Simulation summary

- marcasite-type FeSe2 [Pnnm]: PET-OMat-S (machine-learned potential) atomic volume 16.6 Å³/atom; vs experiment: volume 16.58 Å³/atom (diffraction)
- tetragonal BiNbO4 [I41/amd]: LDA+U atomic volume 15.5 Å³/atom; vs experiment: BiNbO4 (P-1): volume 13.55 Å³/atom (diffraction)
- Mg4Cd4S4Te3Se [Imm2]: DFT (PBEsol) atomic volume 27.5 Å³/atom
- tetragonal Al2NiTa [I-4m2]: PET-OMat-S (machine-learned potential) atomic volume 14.7 Å³/atom
- Si2N2O [Cmc21]: DFT (r2SCAN) atomic volume 11.9 Å³/atom; vs experiment: volume 11.82 Å³/atom (diffraction)
- hexagonal Ag2O: DFT (PBEsol) atomic volume 13.7 Å³/atom; vs experiment: Ag2O (Pn-3m): volume 17.98 Å³/atom (diffraction)
- tetragonal BaCaO4Ru [I4mm]: DFT (PBE) atomic volume 14.1 Å³/atom
- pyrite-type OsSe2: PET-OMAD-S (machine-learned potential) atomic volume 17.4 Å³/atom; vs experiment: volume 17.52 Å³/atom (diffraction)
- orthorhombic CaO3Zr [Pnma]: DFT (PBE) atomic volume 13.2 Å³/atom; vs experiment: volume 12.87 Å³/atom (diffraction)
- orthorhombic CsP2S6Tl [Imm2]: DFT (PBEsol) atomic volume 26.8 Å³/atom
- orthorhombic Ge2N4Si [Imma]: MACE-MPA-0 (machine-learned potential) atomic volume 9.5 Å³/atom
- tetragonal CoNiSi4 [P4/mmm]: PET-OMat-S (machine-learned potential) atomic volume 12.9 Å³/atom
- Si2GeC [P-4m2]: PET-MAD-S 1.6 (machine-learned potential) atomic volume 15.0 Å³/atom
- trigonal GaIn2S4 [P3m1]: DFT (LDA) atomic volume 23.1 Å³/atom
- TaMoS2Se2 [Cm]: PBE+D3(BJ) atomic volume 19.0 Å³/atom
- trigonal ordered Mg0.25Zn0.75O [P3m1]: DFT (PBEsol) atomic volume 11.9 Å³/atom
- 2H-CSi: DFT (r2SCAN) atomic volume 10.3 Å³/atom; vs experiment: volume 10.34 Å³/atom (diffraction)
- epsilon-Cu3Sn [Pmmn]: WC atomic volume 14.0 Å³/atom; vs experiment: volume 14.05 Å³/atom (diffraction)
- monoclinic Cs2H2O8SSe [Pc]: DFT (PBE) atomic volume 18.8 Å³/atom
- trigonal Cd3Se2Te [P3m1]: bond-order (force field) atomic volume 29.5 Å³/atom
- C11b NbSi2 [I4/mmm]: DFT (r2SCAN) atomic volume 14.7 Å³/atom; vs experiment: NbSi2 (P6222): volume 14.60 Å³/atom (diffraction)
- cubic ordered Mg0.75Cd0.25 [Pm-3m]: MACE-MPA-0 (machine-learned potential) atomic volume 22.1 Å³/atom
- monoclinic Al3As6Ga3In2N2 [C2]: DFT (PBE) atomic volume 21.3 Å³/atom
- Si: DFT (PBEsol) atomic volume 20.1 Å³/atom; vs experiment: volume 20.02 Å³/atom (298 K, diffraction)
- orthorhombic O2Zr [Pca21]: SevenNet-l3i5+D3(BJ) (machine-learned potential) atomic volume 11.6 Å³/atom; vs experiment: volume 11.28 Å³/atom (diffraction)
- orthorhombic Cd2Te3Zn [Imm2]: bond-order (force field) atomic volume 31.7 Å³/atom
- tetragonal AsGa4P2Sb [I-4]: GFN1-xTB (tight binding) atomic volume 24.3 Å³/atom
- MgZn3CdO5 [Cm]: SevenNet-0 (machine-learned potential) atomic volume 13.2 Å³/atom
- K5Ba2Sb3 [I4/mmm]: DFT (LDA) atomic volume 40.6 Å³/atom
- Ag2CuSn [Pmn21]: PET-MAD-S 1.6 (machine-learned potential) atomic volume 17.3 Å³/atom
- sudburyite (PdSb): PET-MAD-S 1.6 (machine-learned potential) atomic volume 20.8 Å³/atom; vs experiment: volume 20.10 Å³/atom (diffraction)
- Sn3Si [P3m1]: DFT (PBEsol) atomic volume 30.6 Å³/atom